Task: estimate the PBEsol result for the (101̄0) RuScSi surface in P6̄2m, no. 189 (slab thickness = 17.8 Å).
Answer: electron work function 4.0 eV

Task: estimate the PBEsol result for the (100) OsCs₂O₂Cl₄ surface in I4/mmm, no. 139 (slab thickness = 14.4 Å).
Answer: surface formation energy 0.1 J/m2

Q: What does r²SCAN give for a neutral Sb-on-Bi antisite in K2Ca2SbBi in P4mm (24-atom cell)?
A: The calculated max. energy gap near EF is 1.788 eV and the calculated HOMO-LUMO gap is 1.788 eV.

Q: What does r²SCAN give for the (110) MoV₃ surface in Fm3̄m, no. 225 (slab thickness = 6.4 Å)?
A: The D(E) averaged from about 0.2 eV below to about 0.2 eV above EF is 1.320 states/eV per atom.

Task: estimate the HSE06 result for a (101) slab of Ag₂AuMg₃ (film thickness ~9 Å, {310}-oriented with respect to the parent cubic axes, Li in place of the outermost Ag).
Answer: D(E) averaged from about 0.2 eV below to about 0.2 eV above EF 0.357 states/eV per atom

Task: estimate the PET-MAD-S 1.6 (machine-learned potential) result for Ti substituting for Zr in Zr2ZnGa3 in R-3m (1 in 8).
Answer: substitutional energy 0.7 eV

Task: estimate the r²SCAN+D3(BJ)-ATM result for the (100) CuYOSe surface in P4/nmm, no. 129 (slab thickness = 5.8 Å).
Answer: surface formation energy 1.2 J/m2

Q: What does PET-OMat-S (machine-learned potential) give for MnScGe in P4/nmm, no. 129 (remark: without LO-TO splitting)?
A: The highest phonon wavenumber at q = 0 (without LO–TO splitting) is 265 cm-1.

Q: What does PBEsol give for V_O (q = 0) in HgB₂SnO₆ in R3̄, no. 148 (40-atom simulation cell, with respect to the elemental phases)?
A: The formation enthalpy is 4.7 eV.

Q: What does PBEsol give for the (10-10) surface of SrIrZn2 in R-3m (9.9 Å film)?
A: The electron work function is 3.6 eV.

Task: estimate the r²SCAN+rVV10 result for the (110) L21 AlNi₂Ta surface (slab thickness = 6.3 Å).
Answer: electron work function 4.5 eV

Task: estimate the PBEsol result for the (110) SnIrMnTi surface in F4̄3m, no. 216 (slab thickness = 4.4 Å) (remark: doubtful).
Answer: surface formation energy 1.7 J/m2

Q: What does r²SCAN give for the (100) surface of Hg3Zn2Te5 in C2 (10.0 Å film)?
A: The surface formation energy is 0.4 J/m2.

Q: What does r²SCAN give for V_Zr (q = 0) in TiZr₂HfO₈ in C2/m, no. 12 (calculated in a cell of 36 atoms)?
A: The net spin magnetic moment per cell is 4 Bohr magnetons and the max. atomic spin moment ms is 1.062 Bohr magnetons.

Task: estimate the PBEsol result for MgS in Cm.
Answer: hole effective mass mh* harmonically averaged over directions 0.714 m0

Q: What does LDA give for the (100) BiTi₂ surface in I4/mmm, no. 139 (slab thickness = 8.1 Å) (remark: doubtful: it includes the strain energy of another functional's geometry)?
A: The surface formation energy is 1.5 J/m2.

Task: estimate the PBEsol result for the (100) TaGdNaKO₅ surface in P4/nmm, no. 129 (slab thickness = 5.6 Å).
Answer: valence band maximum below the vacuum level 4.8 eV

Q: What does EAM (force field) give for Al₁₀AuCuNi₄ in C2, no. 5?
A: The bulk modulus K is 98 GPa.

Q: What does HSE06 give for the (100) Fe₂Y₃B₂N₃ surface in I4/mmm, no. 139 (slab thickness = 5.1 Å)?
A: The magnetization M is 0.4 μ_B/atom.

Task: estimate the BEEF-vdW result for LaCoC2 in Amm2.
Answer: D(E) averaged from about 0.2 eV below to about 0.2 eV above EF 0.386 states/eV per atom and mean Fermi speed 1.862 10⁵ m/s

Task: estimate the r²SCAN result for zinc blende AlN.
Answer: isotropic aggregate VP 10.89 km s⁻¹, polycrystalline shear wave velocity 6.366 km s⁻¹ and Debye temperature from elastic constants 961.9 K
In experiments on AlN (P63mc), the longitudinal speed of sound is 10.4 km/s and the transverse speed of sound is 6.396 km/s (single crystal, average of measured single-crystal elastic constants). In experiments on AlN (wurtzite, P63mc), the Debye temperature is 962 K (for T < 300 K).

Task: estimate the r²SCAN+SOC result for the (010) Ga₅Rh₆Sc surface in Cmmm, no. 65 (slab thickness = 19.2 Å).
Answer: electron work function 4.9 eV

Q: What does PBEsol give for Se_S (site 4 of 4) in GaIn₃S₄ in Pm, no. 6 (1 in every 16 substituted) (remark: doubtful: it relaxed to a cell whose proportions differ from the given one's by over 8%)?
A: The calculated max. energy gap near EF is 1.036 eV and the calculated HOMO-LUMO gap is 1.036 eV.

Q: What does r²SCAN+rVV10 give for V_Cs (q = 0) in CoPd₂Cs₂S₄ in Fmmm, no. 69 (36-atom simulation cell, with respect to the elemental phases) (remark: doubtful: it includes the strain energy of another functional's geometry)?
A: The formation enthalpy is 2.8 eV.

Q: What does HSE03 give for Ag_Cu (next to 4 Cu, 4 Mg and 4 Pd) in Cu₃Pd₃Mg₂ in Pmmm, no. 47 (1 in every 12 substituted)?
A: The D(E) averaged from about 0.4 eV below to about 0.4 eV above EF is 0.191 states/eV per atom.

Task: estimate the HSE06 result for a neutral In-on-Ga antisite in MgInGaO4 in Imma (28-atom cell).
Answer: calculated max. energy gap near EF 3.623 eV and calculated HOMO-LUMO gap 3.623 eV

Q: What does rev-vdW-DF2 give for Ti₂CSb in R3̄m, no. 166 (remark: doubtful: it includes the strain energy of another functional's geometry)?
A: The enthalpy of formation is -0.7 eV/atom.

Task: estimate the PBEsol+U result for Zr_La in FeLa₂NaO₆ in R3̄, no. 148 (1 in every 6 substituted).
Answer: net spin magnetic moment per cell 8 Bohr magnetons and max. atomic spin moment ms 2.813 Bohr magnetons

Q: What does r²SCAN give for La4RuAu in C2/c?
A: The shortest nearest-neighbor distance is 2.807 Å.

Q: What does LDA give for MgHgCu8P4 in C2/m (remark: doubtful: it includes the strain energy of another functional's geometry)?
A: The ΔH_mix relative to MgCu₄P₂ (R3̄m) and HgCu₄P₂ (R3̄m) is -31.98 meV per atom.

Q: What does HSE06 give for the (010) InSrClBr₂ surface in P2₁/m, no. 11 (slab thickness = 7.1 Å)?
A: The valence band maximum below the vacuum level is 6.1 eV.

Task: estimate the r²SCAN+SOC result for Hf_La in Rh₂LaP₂ in Cmme, no. 67 (1 in every 6 substituted).
Answer: D(E) averaged from about 0.4 eV below to about 0.4 eV above EF 0.478 states/eV per atom